Computed values

## InSiTe₃ (space group P3̄1m, #162)
HSE12s results
calculated widest gap near the Fermi level: 1.015 eV
calculated gap between filled and empty levels: 1.015 eV

## Tl₉GdTe₆ (space group I4/m, #87), zinc at the thallium position (Zn_Tl) (9-fold site), 1 in 18
HSE results
calculated widest gap near the Fermi level: 0.331 eV
calculated gap between filled and empty levels: 0.000 eV

## InSb (space group P3m1, #156), selenium at the indium position (Se_In), 1 in 18
HSE results
calculated widest gap near the Fermi level: 0.369 eV
net spin moment of the cell: 1 μB
largest spin moment on one atom: 0.042 μB
measured: undoped InSb (ZnS type, F-43m): band gap = 0.17 eV (298 K)

## ZnCN₂ (space group R3̄m, #166)
B1WC results
calculated widest gap near the Fermi level: 3.319 eV
calculated gap between filled and empty levels: 3.319 eV
measured: ZnCN2 (I-42d): band gap = 4.32 eV (indirect gap)

## ZnTiN2 (space group Pna21), V substituting for Ti, 1 in 8
DD-PBE0 results
calculated widest gap near the Fermi level: 1.621 eV
calculated gap between filled and empty levels: 1.453 eV
net spin moment of the cell: 1 μB
largest spin moment on one atom: 0.887 μB

## TiHfGe₂O₈ (space group Pmmm, #47), nitrogen at the oxygen position (N_O) (next to 2 Ge and 1 Ti), 1 in 32
r²SCANh results
calculated widest gap near the Fermi level: 2.749 eV
calculated gap between filled and empty levels: 2.749 eV
net spin moment of the cell: 1 μB
largest spin moment on one atom: 0.762 μB

## RbCsTe (space group P4/nmm, #129), neutral vacancy on the rubidium sublattice (V_Rb), 24-atom cell
HSE results
remark: doubtful: the k-mesh, or the interpolation on it, may be too coarse
calculated widest gap near the Fermi level: 2.366 eV
calculated gap between filled and empty levels: 0.119 eV

## Zn₃Cd₅Se₈ (space group Cm, #8)
GW (G₀W₀@PBE) results
calculated widest gap near the Fermi level: 1.325 eV
calculated gap between filled and empty levels: 1.325 eV

## Ge₃Se₂Te (space group P3m1, #156), bromine at the selenium position (Br_Se) (site 1 of 2), 1 in 8
LDA results
calculated widest gap near the Fermi level: 0.428 eV
calculated gap between filled and empty levels: 0.000 eV

## NbAlO₄ (space group C2/c, #15), neutral hydrogen interstitial (Hᵢ), 24-atom cell
HSE12s results
calculated widest gap near the Fermi level: 2.862 eV
calculated gap between filled and empty levels: 1.524 eV
net spin moment of the cell: 1 μB
largest spin moment on one atom: 0.799 μB

## Ge₄SSe₃, indium at the germanium position (In_Ge) (site 1 of 3) in a sheet, 1 in 16
r²SCAN results
calculated widest gap near the Fermi level: 0.423 eV
calculated gap between filled and empty levels: 0.000 eV

## NbKO₃ (space group Amm2, #38)
rev-vdW-DF2 results
calculated widest gap near the Fermi level: 2.095 eV
calculated gap between filled and empty levels: 2.095 eV

## Hg₄CdAs₂I₄ (space group P2₁, #4), neutral mercury-on-cadmium antisite (Hg_Cd), 44-atom cell
r²SCANh results
calculated widest gap near the Fermi level: 1.518 eV
calculated gap between filled and empty levels: 1.518 eV

## K2Ag2ZrTe4 (space group C222)
HSE results
calculated widest gap near the Fermi level: 1.980 eV
calculated gap between filled and empty levels: 1.980 eV

## AlIn₅P₂As₄ (space group P1, #1), cadmium at the indium position (Cd_In) (site 1 of 5), 1 in 15
HSE results
remark: doubtful: the k-mesh, or the interpolation on it, may be too coarse
calculated widest gap near the Fermi level: 0.871 eV

## ZnCd₂Mg₃Se₆ (space group P3m1, #156), bismuth at the selenium position (Bi_Se) (next to 1 Mg and 3 Zn), 1 in 24
r²SCAN+D3(BJ) results
remark: doubtful: the moment doesn't fit the electron count, so bands are partly filled on this k-mesh
calculated widest gap near the Fermi level: 0.900 eV
calculated gap between filled and empty levels: 0.000 eV

## GaSnF₅ (space group C2/c, #15), gold at the tin position (Au_Sn), 1 in 4
HSE results
calculated widest gap near the Fermi level: 2.958 eV
calculated gap between filled and empty levels: 1.394 eV
net spin moment of the cell: 1 μB
largest spin moment on one atom: 0.630 μB

## ZnCaBaS₃ (space group Cmcm, #63), neutral native calcium interstitial (Caᵢ), 36-atom cell
HISS results
calculated widest gap near the Fermi level: 3.136 eV
largest spin moment on one atom: 0.054 μB

## AlRuSr₂O₆ (space group Fm3̄m, #225), neutral vacancy on the strontium sublattice (V_Sr), 40-atom cell
HSE results
remark: not the ground state
calculated widest gap near the Fermi level: 1.114 eV
calculated gap between filled and empty levels: 0.000 eV
net spin moment of the cell: 10 μB
largest spin moment on one atom: 1.806 μB

## SbAsTe₃ (space group Pnma, #62)
r²SCANh results
calculated widest gap near the Fermi level: 0.786 eV
calculated gap between filled and empty levels: 0.786 eV

## Cd7ZnSe8 (space group Cm), neutral Se vacancy (site 2 of 8), 32-atom cell
HSE results
calculated widest gap near the Fermi level: 1.846 eV
calculated gap between filled and empty levels: 1.846 eV

## In₆P₅As (space group Pmm2, #25)
SOGGA results
calculated widest gap near the Fermi level: 0.318 eV
calculated gap between filled and empty levels: 0.318 eV

## post-perovskite MgGeO₃, zinc at the magnesium position (Zn_Mg), 1 in 6
r²SCAN+rVV10 results
calculated widest gap near the Fermi level: 3.495 eV
calculated gap between filled and empty levels: 3.495 eV
measured: undoped MgGeO3 (Pbca): optical gap = 5.68 eV (polycrystal, 295 K, diffuse reflectance)

## 3R-GaSe, molybdenum at the selenium position (Mo_Se) (site 2 of 2), 1 in 14
HSE06+SOC results
remark: doubtful
calculated widest gap near the Fermi level: 0.787 eV
calculated gap between filled and empty levels: 0.787 eV
measured: undoped GaSe (R3m): band gap = 2.01 eV (295 K, photoluminescence peak)

## Mo₄S₇Te (space group P3m1, #156)
HSE06+D3(BJ) results
calculated widest gap near the Fermi level: 0.533 eV
calculated gap between filled and empty levels: 0.533 eV

## 4H-SnS₂ (space group P6₃mc, #186)
SCAN+rVV10 results
calculated widest gap near the Fermi level: 1.548 eV
calculated gap between filled and empty levels: 1.548 eV
measured: band gap = 2.22 eV (4-layer polytype, optical absorption)

## Ag₆SiSO₈ (space group I4₁/amd, #141), sodium at the silver position (Na_Ag) (5-fold site), 1 in 12
HSE results
remark: doubtful
calculated widest gap near the Fermi level: 1.315 eV

## NaLa2NbO6 (space group R3), Pb substituting for La (site 2 of 2), 1 in 6
HSE12 results
calculated widest gap near the Fermi level: 2.966 eV
calculated gap between filled and empty levels: 1.313 eV
net spin moment of the cell: 1 μB
largest spin moment on one atom: 0.165 μB

## InSc₂N₃ (space group P2/m, #10), germanium at the indium position (Ge_In), 1 in 4
HSE results
calculated widest gap near the Fermi level: 1.218 eV
calculated gap between filled and empty levels: 0.000 eV

## SnGa₂MgO₆ (space group P3̄m1, #164), neutral gallium-on-magnesium antisite (Ga_Mg), 40-atom cell
GGA-PBEsol results
remark: doubtful
calculated widest gap near the Fermi level: 1.354 eV

## Sn3Si3N8 (space group C2), neutral Sn vacancy (site 2 of 2), 28-atom cell
r²SCAN results
calculated widest gap near the Fermi level: 0.509 eV
calculated gap between filled and empty levels: 0.509 eV

## Al₅Ga₃As₈ (space group Pmm2, #25), zinc at the gallium position (Zn_Ga) (site 2 of 2), 1 in 6
HSE results
calculated widest gap near the Fermi level: 1.776 eV
calculated gap between filled and empty levels: 0.000 eV